compound & space group & system & experiment & method & remark & result \\
\hline
tetragonal AlGaP2 & P-4m2 & uniaxially strained by -1.5% along [100] & - & GFN1-xTB (tight binding) & - & volume 21.8 Å³/atom \\
L10 AgSbTe2 & - & - & AgSbTe2 (rocksalt, Fm-3m): band gap 0.01 eV & PBEsol+D3(BJ) & - & calculated band gap 0.00 eV \\
α-quartz SiO2 & P3221 & - & band gap 9.0 eV (quartz, approximate) & HSE06@PBE & - & calculated band gap 7.67 eV \\
wurtzite InAs & - & -1.5% (0001) biaxial strain & InAs (P63mc): highest zone-centre phonon 217.2 cm⁻¹ (nanostructure, 78 K, Raman scattering) & revPBE & without LO-TO splitting & highest zone-center phonon frequency 205 cm-1 \\